DFT results

Task: estimate the DFT-PBE result for YGdO₃ (P3m1, trigonal).
Answer: largest on-site spin moment 6.769 μB

Q: What does SCAN give for Ti3VO8 (C2/m)?
A: The largest on-site spin moment is 0.934 μB.

Task: estimate the DFT (LDA) result for yavapaiite-type MoBaP₂O₈ (under biaxial strain of +1% in the (001) plane).
Answer: largest on-site spin moment 1.548 μB
Measurements on MoBaP2O8 (C2/m) find an ordered moment of 1.42 μB (for Mo, with a calculated covalent form factor, at 1.5 K, by neutron diffraction, on a powder).

Q: What does revPBE give for Fe2IrPd (P4/mmm) (-1.6% biaxial strain in the (001) plane)?
A: The largest on-site spin moment is 2.876 μB.